We ran PBEsol on trigonal Al3 Cu10 Ni1 [P3m1, #156] and found that its density of states within about 0.4 eV of the Fermi energy is 0.410 states/eV per atom.

When tetragonal Ga1 In1 La2 [P4/mmm, #123] is calculated with r2SCAN, the atomic volume is 28.8 Å3/atom.

We ran PBEsol on MnFe2CoNi [Fmm2] (+2% uniaxial strain along [010], other dimensions held) and found that its density of states within about 0.2 eV of the Fermi energy is 1.249 states/eV per atom, its spin polarization around the Fermi energy is -1.07 %, its maximum local spin moment is 2.331 μB, its strain energy is 4.680 meV/atom and its uniaxial tensile stress (negative in compression) is 6.679 GPa.

When tetragonal Mn2 Se4 Sn1 [I4̄2m, #121] (constrained to the Mn₂GeSe₄ lattice) is calculated with PBEsol, the mean distance to the closest neighbouring atom is 2.448 Å and the mean Sn-site bond distance (CN = 4) is 2.560 Å.

We ran r2SCAN on tetragonal Cu1 Fe4 Ni1 Pd2 [P4/mmm, #123] and found that its density of states within about 0.2 eV of the Fermi energy is 0.598 states/eV per atom, its spin polarization around the Fermi energy is -56.99 % and its maximum local spin moment is 3.014 μB.

We ran PBEsol on orthorhombic Hf2 O6 Pb1 Sr1 [Imm2, #44] (-1.5% (100) biaxial strain) and found that its median of the energy distribution of optical transitions is 6.888 eV, its strain energy is 7.092 meV/atom and its average in-plane normal stress (+ tensile, − compressive) is -5.468 GPa.

We ran r2SCAN on monoclinic La5 O12 V2 [C2/m, #12] (ferromagnetic (110) planes stacked antiferromagnetically) and found that its calculated density is 5.759 g/cm3 and its mean distance to the closest neighbouring atom is 2.102 Å.

We ran PBEsol on trigonal Co1 Fe1 Sn1 [P3m1, #156] and found that its formation energy per atom is 0.01 eV per atom.

We ran SevenNet-l3i5 (machine-learned potential) on tetragonal Co3 Fe2 Mn5 [P4/mmm, #123] (-2% (100) biaxial strain) and found that its atomic volume is 10.5 Å3/atom.

When rhombohedral Cr3 Mn1 Se8 [R3̄m, #166] is calculated with HSE06, the maximum local spin moment is 3.646 μB.

When tetragonal Al1 B1 Li2 Se4 [I4̄, #82] is calculated with PBEsol, the incompressibility is 47 GPa.

We ran HSE06 on rhombohedral B2 Ga2 P3 Sb1 [R3m, #160] (+3% (0001) biaxial strain) and found that its unit-cell edge length a is 3.767 Å, its cell parameter along the c axis is 35.88 Å, its calculated density is 4.246 g/cm3, its mean distance to the closest neighbouring atom is 2.137 Å, its shortest Ga–neighbor distance in the first coordination shell is 2.331 Å and its d_max from Ga to its first coordination shell is 2.353 Å.

We ran SevenNet-0 (machine-learned potential) on Nb3CrAl2C2 [P3m1] and found that its G_Hill is 56.35 GPa, its polycrystalline Young's modulus (Hill) is 152.4 GPa, its second-order elastic constant C11 is 239.7 GPa, its second-order elastic constant C12 is 138.9 GPa, its second-order elastic constant C13 is 132.4 GPa and its second-order elastic constant C33 is 261.3 GPa.

We ran PBEsol on Pb5STe4 [R-3m] (+1.5% biaxial strain in the (11-20) plane) and found that its electron effective mass m* is 0.13 m_e.

When tetragonal Pb2 Pd2 Y1 [I4/mmm, #139] is calculated with r2SCAN, the reflectance at 589 nm is 45.36 %, the refractive index at 589 nm is 2.580, the extinction coefficient k at 589 nm is 2.464, the refractive index at 193 nm is 1.145 and the extinction coefficient k at 193 nm is 2.147.

We ran LAK on monoclinic Al1 In1 Te2 [Cm, #8] (remark: doubtful: it includes the strain energy of another functional's geometry) and found that its formation energy per atom is -0.42 eV per atom.

When cubic TaB (tantalum monoboride) [Fm3̄m, #225] is calculated with HSE06, the atomic volume is 12.0 Å3/atom. Measurements on TaB (Cmcm) find a volume of 11.21 Å³/atom (diffraction).

We ran r2SCAN on NaZnCdInS4 [P1] (P1 order with 60% unlike pairs) and found that its calculated density is 3.803 g/cm3, its mean distance to the closest neighbouring atom is 2.412 Å, its unit-cell edge length a is 7.733 Å, its b-axis lattice constant is 8.036 Å and its cell parameter along the c axis is 8.151 Å.

When monoclinic Ga3 In2 P4 Sb1 [Cm, #8] (uniaxial strain ∥ [010]: +2.4%) is calculated with r2SCAN, the d_max from P to its first coordination shell is 2.565 Å and the average transverse strain is -0.576 %.

When cubic Cr5 Cu1 Se8 [F4̄3m, #216] (-1.2% (001) biaxial strain) is calculated with r2SCAN-L, the density of states within about 0.4 eV of the Fermi energy is 0.287 states/eV per atom, the spin polarization around the Fermi energy is 92.65 % and the maximum local spin moment is 3.436 μB.

We ran PBEsol on zinc metasilicate ilmenite and found that its unit-cell edge length a is 4.765 Å, its cell parameter along the c axis is 13.78 Å, its calculated density is 5.201 g/cm3 and its mean distance to the closest neighbouring atom is 1.819 Å. In experiments on it, a = 4.746, c = 13.757 Å (ilmenite) and the density is 5.253 g/cm³ (ilmenite, X-ray density, powder X-ray diffraction).

When tetragonal Pb2 Sb4 Si1 Sn1 [I4̄, #82] (at a pressure of 1.5 GPa) is calculated with HSE12, the calculated band-gap energy is 0.00 eV.

We ran MACE-MPA-0 (machine-learned potential) on tetragonal Ba5 O1 Sb2 Se1 [P4/mmm, #123] and found that its lowest optical phonon frequency at Γ (imaginary shown as negative) is -37.97 1/cm.

When monoclinic I6 Pb5 S2 [C2/m, #12] is calculated with rev-vdW-DF2, the electron effective mass m* is 0.45 m_e.

We ran PBEsol on tetragonal Sn1 Ti6 Zn1 [P4/mmm, #123] (+0.75% (001) biaxial strain) and found that its density of states within about 0.2 eV of the Fermi energy is 1.057 states/eV per atom, its strain energy is 0.767 meV/atom and its average in-plane normal stress (+ tensile, − compressive) is 1.162 GPa.

When cubic Mn1 O6 Re1 Sr2 [Fm3̄m, #225] is calculated with MACE-MPA-0 (machine-learned potential), the atomic volume is 13.5 Å3/atom.

We ran HSE06 on tetragonal Br5 Cl1 K2 Zr1 [I4mm, #107] and found that its formation energy per atom is -1.85 eV per atom.

When tetragonal In1 Pd2 Pt5 [I4/mmm, #139] is calculated with PBEsol, the density of states within about 0.2 eV of the Fermi energy is 1.130 states/eV per atom.

When monoclinic C₉H₁₀P₂ [P2₁, #4] is calculated with HSE06+D3, the calculated density is 1.252 g/cm3, the mean distance to the closest neighbouring atom is 1.174 Å, the unit-cell edge length a is 5.154 Å, the b-axis lattice constant is 10.33 Å, the cell parameter along the c axis is 9.060 Å and the β angle of the conventional unit cell is 97.72 degrees.

We ran PBEsol on hexagonal Co3 Mn1 [P6̄m2, #187] (constrained to the WCo₃ lattice) and found that its density of states within about 0.2 eV of the Fermi energy is 1.286 states/eV per atom, its mean carrier speed at the Fermi energy is 2.025 10⁵ m/s, its spin polarization around the Fermi energy is -37.02 %, its maximum local spin moment is 2.995 μB, its MAE (positive for easy axis) is -0.307 meV/atom and its MAE per unit volume (positive for easy-axis anisotropy) is -4.126 MJ/m³. When unstrained Co0.75Mn0.25 (alloy, Fm-3m) is measured, the ordered moment is 0.6 μB (for Co, average moment).

We ran PBEsol on orthorhombic Ag2 K2 Se4 Ti1 [C222, #21] and found that its median of the energy distribution of optical transitions is 4.195 eV.

When Zr3In2Ga [P4/mmm] (-0.75% uniaxial strain along [100]) is calculated with r2SCAN, the atomic volume is 20.8 Å3/atom.